* NaLi5(CO3)3 (space group P31): hybrid DFT (HSE06) calculated band gap 6.67 eV
* YAg2BiSe4 (space group R-3m): r2SCAN+rVV10 calculated band gap 0.83 eV
* Li4GeO3(O2) (space group C2/m): hybrid DFT (HSE06) calculated band gap 4.35 eV
* SrCa2P2 (space group P-3m1): HSEsol calculated band gap 2.24 eV
* thallic chloride (space group C2/m): DFT (r2SCAN) calculated band gap 2.62 eV
* Mn2BrCl3 (space group P-3m1): DFT (PBE) calculated band gap 1.59 eV
* LuAcS3 (space group Cmcm): hybrid DFT (HSE06) calculated band gap 1.75 eV
* chabazite-type aluminium orthophosphate: hybrid DFT (HSE06) calculated band gap 7.49 eV; vs experiment: AlPO4 (phase not stated): optical gap = 8.1 eV
* SrS2 (space group I4/mcm): DD-r2SCANH with spin-orbit coupling calculated band gap 2.97 eV; vs experiment: SrS2 (C2/c): band gap = 2.47 eV (nanostructure, diffuse reflectance)
* strontium perrhenate (space group I4/m): optB86b-vdW calculated band gap 4.13 eV
* cesium sulphate (space group P63mc): hybrid DFT (HSE06) calculated band gap 7.03 eV
* Ba2Zr3O8 (space group C2/m): hybrid DFT (HSE06) calculated band gap 5.46 eV
* Li2BeSiO4 (space group I-42m): r2SCANh calculated band gap 7.23 eV
* Pd6BePb (space group P4/mmm): DFT (r2SCAN) calculated band gap 0.00 eV
* Tl2AgAuS2 (space group P-1): hybrid DFT (HSE06) calculated band gap 0.45 eV
* bismuth orthogermanate (space group I-43d): hybrid DFT (HSE06) calculated band gap 4.99 eV; vs experiment: band gap = 4.1 eV (eulytite, 298 K, approximate)
* Ge(SO4)(TeO3) (space group P3): hybrid DFT (HSE06) calculated band gap 5.27 eV
* high-temperature tetragonal lanthanum copper oxide: hybrid DFT (HSE06) calculated band gap 2.80 eV
* RbYCl4 (space group P2/c): r2SCAN0 calculated band gap 7.56 eV
* RaPt (space group P63/mmc): hybrid DFT (HSE06) calculated band gap 0.00 eV
* BeAlF5 (space group P4/n): hybrid DFT (HSE06) calculated band gap 10.80 eV
* CsSiBS4 (space group I-4): DD-RSH-CAM with spin-orbit coupling calculated band gap 5.46 eV
* copper silver sulfide (space group Cmcm): DD-r2SCANH with spin-orbit coupling calculated band gap 1.02 eV; vs experiment: AgCuS (room-temperature orthorhombic (beta), Cmc21): band gap = 0.9 eV (optical diffuse reflectance)
* YCr(BO3)2 (space group R-3): r2SCAN+U calculated band gap 3.35 eV